Computed values

DFT-PBEsol run on spinel cadmium chromium sulfide, spins ferromagnetic finished: V/N = 18.7 Å3/atom; vs measured: CdCr2S4 (Fd-3m): volume 19.05 Å³/atom (diffraction)
DFT-PBE run on CuInAl (F-43m), on the lattice of AuInAl (remark: without LO-TO splitting) finished: highest phonon wavenumber at q = 0 (without LO–TO splitting) = 150 cm⁻¹
GFN1-xTB (tight binding) run on ordered Si0.5Ge0.5 (Imm2) finished: bulk modulus K = 76 GPa
DFT-PBEsol run on PbGe3 (P-6m2) finished: V/N = 27.0 Å3/atom
PBE+D3(BJ) run on Mo2S2SeTe (P3m1), -2% uniaxial strain along [0001] finished: V/N = 19.1 Å3/atom
DFT-PBE run on Ga2AlN3 (P3m1), P3m1 order with 33% unlike pairs finished: calculated direct gap Eg,dir = 2.499 eV; vs measured: Ga2AlN3 (alloy, P63mc): band gap 4.09 eV (film, photoluminescence peak)
DFT-PBEsol run on wurtzite CdS (P63mc) finished: lowest ω_opt(Γ) (< 0 if imaginary) = 41.84 cm⁻¹
rev-vdW-DF2 run on lead(II) oxide (Pmn21), -0.8% biaxial strain in the (010) plane (remark: without LO-TO splitting) finished: highest phonon wavenumber at q = 0 (without LO–TO splitting) = 408 cm⁻¹
MS2 run on CoAg2Al5 (P-3m1), +0.8% uniaxial strain along [0001] finished: net magnetic moment μ = 0.13 μ_B/atom
DFT-PBEsol run on CsCl-type RbI (Pm-3m), +2% biaxial strain in the (001) plane finished: volumetric mass density = 4.139 g/cm^3, avg. NN distance rNN = 3.811 Å, smallest first-neighbour distance of rubidium = 3.811 Å, first-shell Rb bond distance (max.) = 3.811 Å, (001) out-of-plane strain = -0.655 %; vs measured: unstrained RbI (NaCl type, Fm-3m): density 3.557 g/cm³ (powder, 300 K, X-ray diffraction)
MACE-MPA-0 (machine-learned potential) run on CdSnSb2 (R3m), +1.5% uniaxial strain along [1-100], other dimensions held finished: ΔE vs. the undeformed cell = 1.421 meV per atom, uniaxial stress (tension positive) = 0.840 GPa
PBE0@PBE run on cubic LAO, +3% uniaxial strain along [110], other dimensions held finished: calculated band gap Eg = 5.60 eV; vs measured: unstrained LaAlO3 (perovskite, R-3c): band gap 5.6 eV
DFT-PBEsol run on tetragonal tungsten disilicide (I4/mmm), -3% uniaxial strain along [100] finished: density of electronic states g(E) within roughly 0.2 eV on either side of the Fermi level = 0.112 states/eV per atom, ΔE vs. the undeformed cell = 15.83 meV per atom, uniaxial stress (tension positive) = -12.63 GPa
PBEsol+D3 run on InSbSe2Te (R3m) (remark: doubtful: the gap is so narrow that the bands may be inverted) finished: me* = 0.16 m_e
DFT-PBE run on AuSbS2 (C2/m), at 4 GPa finished: total DOS at the Fermi energy = 0.235 states/eV per atom
DFT-r2SCAN run on C40 vanadium disilicide (P6422) finished: aggregate shear-wave velocity VS = 5.857 km/s, Debye temperature from elastic constants = 826.7 K; vs measured: transverse speed of sound 5.54 km/s (by ultrasonic measurement), Debye temperature 665 K (calorimetric, low-temperature specific heat)
MACE-MPA-0 (machine-learned potential) run on InAl5N5Sb (P3m1), -2% biaxial strain in the (0001) plane finished: ΔE vs. the undeformed cell = 8.905 meV per atom, mean biaxial stress (tension positive) = -5.717 GPa
DFT-PBE run on β-cobalt finished: density of electronic states g(E) within roughly 0.2 eV on either side of the Fermi level = 1.146 states/eV per atom, mean carrier speed at the Fermi energy = 3.834 10⁵ m/s, spin polarization near the Fermi level = -73.63 %, GH = 100.2 GPa, E_Hill = 261.6 GPa, C11 = 302.1 GPa; vs measured: Young's modulus 199.7 GPa (β (fcc), 298 K), C11 225 GPa (298 K); Co (P63/mmc): shear modulus 75 GPa
DFT (LDA) run on ordered ZnS0.6Se0.4 (R3m) finished: V/N = 19.9 Å3/atom
DFT-PBEsol run on palladium bromide, atomically thin sheet finished: density of electronic states g(E) within roughly 0.2 eV on either side of the Fermi level = 1.967 states/eV per atom
HSEsol run on WSSe, atomically thin sheet (remark: doubtful: the step to a band edge, which was taken from another method's bands, may not hold here) finished: WF = 4.86 eV
GW (G₀W₀@PBE) run on cubic perovskite BTO finished: calculated band gap Eg = 3.11 eV; vs measured: band gap 3.41 eV (thermal gap from high-temperature equilibrium conductivity (above 600 C), conductivity minimum vs PO2)
optB88-vdW run on high quartz (silica) finished: me* = 0.53 m_e; vs measured: SiO2 (amorphous): electron mass 0.5 m_e (film, tunnelling effective mass, thermally grown thin oxide, Fowler-Nordheim tunnelling)
PBEsol+U run on cobalt(II) oxide (I-4m2), +3.6% shear strain between [110] and [001] finished: largest on-site spin moment = 2.547 μB; vs measured: unstrained CoO (Fm-3m): ordered moment 3.8 μB (for Co, bulk)
DFT (LDA) run on ordered CdTe0.75Se0.25 (P-43m), +1.8% shear strain between [001] and [110] finished: me* = 0.04 m_e
rVV10 run on ordered GeS0.25Se0.75 (Pm) finished: V/N = 24.4 Å3/atom
DFT-PBE run on cesium lead chloride (Pm-3m), on the lattice of CsPbBr3 finished: Poisson's ratio νH in the Hill approximation = 0.234, longitudinal wave velocity of the polycrystalline aggregate = 2.415 km/s, aggregate shear-wave velocity VS = 1.423 km/s, Debye temperature from elastic constants = 133.6 K; vs measured: unstrained CsPbCl3 (cubic perovskite, Pm-3m): Poisson's ratio 0.373 (single crystal, 323 K, isotropic Hill average from single-crystal elastic constants, ultrasonic pulse), longitudinal speed of sound 2.594 km/s (323 K, isotropic Hill average from single-crystal constants, pulse ultrasonic elastic constants), transverse speed of sound 1.166 km/s (323 K, isotropic Hill average from single-crystal constants, pulse ultrasonic elastic constants), Debye temperature 119 K (single crystal, 323 K, from elastic constants, isotropic Hill average from single-crystal elastic constants, ultrasonic pulse)
PBE+D3(BJ) run on MgB2Br8 (P-3m1) (remark: without LO-TO splitting) finished: highest phonon wavenumber at q = 0 (without LO–TO splitting) = 632 cm⁻¹
DFT-PBEsol run on Au7Ag3Sn2Bi3 (P3m1), at 4.5 GPa finished: calculated band gap Eg = 0.00 eV
DFT-PBEsol run on WSiC2 (P3m1), -0.5% uniaxial strain along [11-20] finished: density of electronic states g(E) within roughly 0.4 eV on either side of the Fermi level = 0.331 states/eV per atom, ΔE vs. the undeformed cell = 0.323 meV per atom, uniaxial stress (tension positive) = -1.813 GPa
DFT-PBEsol run on YSc2AlN4 (Cm), +1% biaxial strain in the (001) plane finished: first-shell Sc bond distance (max.) = 2.359 Å, (001) out-of-plane strain = -1.267 %
DFT-PBEsol run on ZrW3Si4 (Pmm2) finished: V/N = 15.3 Å3/atom